{"formula": "Zr3Mo2N5", "sg": "R-3m", "xc": "DFT (PBEsol)", "DOS within ~0.2 eV of E_F [states/eV per atom]": 0.491}
{"formula": "ScTaNb2Mn2", "sg": "Imm2", "case": "-1% biaxial strain in the (001) plane", "xc": "DFT (PBE)", "DOS within ~0.2 eV of E_F [states/eV per atom]": 0.718}
{"formula": "CoCu2Al", "sg": "R-3m, #166", "xc": "WC", "DOS within ~0.2 eV of E_F [states/eV per atom]": 0.628, "average v_F [10⁵ m/s]": 3.708, "spin polarization P close to the Fermi level [%]": -45.49, "maximum local spin moment [Bohr magnetons]": 1.646}
{"formula": "ZrSnSe4", "sg": "Cmmm, #65", "case": "at 3 GPa", "xc": "LAK", "DOS within ~0.2 eV of E_F [states/eV per atom]": 0.100}
{"formula": "Zr2MoCN2", "sg": "P3m1", "xc": "LAK", "DOS within ~0.2 eV of E_F [states/eV per atom]": 0.384}
{"formula": "InAlO3", "sg": "Pm-3m, #221", "case": "at 4 GPa", "xc": "r2SCAN meta-GGA", "DOS within ~0.2 eV of E_F [states/eV per atom]": 0.152}
{"formula": "Nb2CSi", "sg": "Pmmn", "case": "on the lattice of Zr2CSi", "xc": "DFT (PBE)", "DOS within ~0.2 eV of E_F [states/eV per atom]": 0.562}
{"formula": "vanadium arsenide", "sg": "Pnma, #62", "case": "using the FeAs cell parameters", "xc": "DFT (PBE)", "DOS within ~0.2 eV of E_F [states/eV per atom]": 0.496}
{"formula": "B2 AlRh", "sg": "Pm-3m, #221", "case": "using the MnRh cell parameters", "xc": "DFT (PBE)", "DOS within ~0.2 eV of E_F [states/eV per atom]": 0.302, "G_VRH [GPa]": 80.77, "Young's modulus E in the Hill approximation [GPa]": 209.1, "C11 [GPa]": 252.2, "C12 [GPa]": 127.7, "C44 [GPa]": 96.19}
{"formula": "Ti3ZrN4", "sg": "C2/m", "xc": "TPSS", "DOS within ~0.2 eV of E_F [states/eV per atom]": 0.415}
{"formula": "Ag2Cu2PF", "sg": "P4mm, #99", "case": "at 10 GPa", "xc": "DFT-LDA", "DOS within ~0.2 eV of E_F [states/eV per atom]": 0.238}
{"formula": "LaNi4Cu", "sg": "P-6m2", "xc": "DFT-LDA", "DOS within ~0.2 eV of E_F [states/eV per atom]": 1.022, "maximum local spin moment [Bohr magnetons]": 0.000}
{"formula": "PtSiCSn", "sg": "P3m1, #156", "case": "biaxially strained by +0.75% in the (0001) plane", "xc": "optB88-vdW", "DOS within ~0.2 eV of E_F [states/eV per atom]": 0.377, "total energy per atom referenced to zero strain [meV per atom]": 1.265, "avg. in-plane stress (+ = tension) [GPa]": 0.965}
{"formula": "chromium(III) telluride", "sg": "R-3, #148", "xc": "DFT (PBE)", "DOS within ~0.2 eV of E_F [states/eV per atom]": 0.284, "spin polarization P close to the Fermi level [%]": 82.80, "maximum local spin moment [Bohr magnetons]": 2.965, "observed": "Cr2Te3 (P-31c): ordered moment 2.78 μB (for Cr, the largest of three Cr sites, by neutron scattering, on a single crystal)"}
{"formula": "Ru2Pt", "sg": "R32, #155", "xc": "WC", "DOS within ~0.2 eV of E_F [states/eV per atom]": 1.060}
{"formula": "TaCo2Al", "sg": "P4/mmm", "xc": "DFT (PBEsol)", "DOS within ~0.2 eV of E_F [states/eV per atom]": 0.812, "average v_F [10⁵ m/s]": 2.790, "spin polarization P close to the Fermi level [%]": 3.21, "G_VRH [GPa]": 66.05, "Young's modulus E in the Hill approximation [GPa]": 178.3, "C11 [GPa]": 328.1}
{"formula": "Fe6PtCo", "sg": "P4/mmm, #123", "case": "biaxially strained by -1.5% in the (110) plane", "xc": "DFT (PBE)", "DOS within ~0.2 eV of E_F [states/eV per atom]": 0.541, "spin polarization P close to the Fermi level [%]": -37.05, "maximum local spin moment [Bohr magnetons]": 2.805}
{"formula": "hcp Ru", "sg": "P63/mmc", "xc": "TPSS", "DOS within ~0.2 eV of E_F [states/eV per atom]": 0.837, "average v_F [10⁵ m/s]": 6.312}
{"formula": "palladium diarsenide", "sg": "I4/mmm, #139", "case": "biaxially strained by +2.4% in the (001) plane", "xc": "LDA (VWN)", "DOS within ~0.2 eV of E_F [states/eV per atom]": 0.407, "average v_F [10⁵ m/s]": 7.936}
{"formula": "nickel monoboride", "sg": "P63/mmc, #194", "case": "using the RhB cell parameters", "xc": "DFT-LDA", "DOS within ~0.2 eV of E_F [states/eV per atom]": 0.649, "average v_F [10⁵ m/s]": 3.850, "maximum local spin moment [Bohr magnetons]": 0.000}
{"formula": "Ta3V3GaGe", "sg": "R3, #146", "xc": "r2SCAN meta-GGA", "DOS within ~0.2 eV of E_F [states/eV per atom]": 1.394}
{"formula": "Pt3Zn3Sn2", "sg": "Pmm2, #25", "case": "under uniaxial strain of +2% in the [100] direction, other dimensions fixed", "xc": "DFT (PBEsol)", "DOS within ~0.2 eV of E_F [states/eV per atom]": 0.294, "total energy per atom referenced to zero strain [meV per atom]": 2.604, "uniaxial stress (+ tensile, − compressive) [GPa]": 2.665}
{"formula": "BaAl2", "sg": "Fd-3m, #227", "xc": "DFT (PBEsol)", "remark": "doubtful", "DOS within ~0.2 eV of E_F [states/eV per atom]": 0.477}
{"formula": "WNbTe4", "case": "sheet", "xc": "DFT (PBE)", "DOS within ~0.2 eV of E_F [states/eV per atom]": 0.652}
{"formula": "RuAg3", "sg": "Cmmm, #65", "xc": "PW91", "DOS within ~0.2 eV of E_F [states/eV per atom]": 0.738, "average v_F [10⁵ m/s]": 4.733, "spin polarization P close to the Fermi level [%]": -8.64, "maximum local spin moment [Bohr magnetons]": 0.757}
{"formula": "AgPrH2", "sg": "P-3m1, #164", "case": "at 1.5 GPa", "xc": "DFT (PBEsol)", "DOS within ~0.2 eV of E_F [states/eV per atom]": 2.130, "spin polarization P close to the Fermi level [%]": 94.50, "maximum local spin moment [Bohr magnetons]": 1.790}
{"formula": "VAlO3", "sg": "R32, #155", "xc": "AM05", "remark": "doubtful: the average over energy may be far from the value at the Fermi level itself, and can even change the other way", "DOS within ~0.2 eV of E_F [states/eV per atom]": 0.490}
{"formula": "Fe7Co", "sg": "Im-3m, #229", "xc": "DFT-LDA", "remark": "doubtful", "DOS within ~0.2 eV of E_F [states/eV per atom]": 1.033}
{"formula": "Ni4GeSi3", "sg": "Pm", "case": "-3% biaxial strain in the (001) plane", "xc": "r2SCAN+rVV10", "DOS within ~0.2 eV of E_F [states/eV per atom]": 0.287}
{"formula": "Ag3In3GaSb", "sg": "Pm, #6", "case": "using the Ag3In3SnSb cell parameters", "xc": "revPBE", "DOS within ~0.2 eV of E_F [states/eV per atom]": 0.329}
{"formula": "Hf2Ti2CN3", "sg": "Pmm2", "case": "+1.5% biaxial strain in the (010) plane", "xc": "DFT (PBE)", "DOS within ~0.2 eV of E_F [states/eV per atom]": 0.370, "total energy per atom referenced to zero strain [meV per atom]": 8.119, "avg. in-plane stress (+ = tension) [GPa]": 7.882}
{"formula": "Hf3BC2", "sg": "I4/mmm", "case": "at 4 GPa", "xc": "DFT (PBEsol)", "DOS within ~0.2 eV of E_F [states/eV per atom]": 0.264}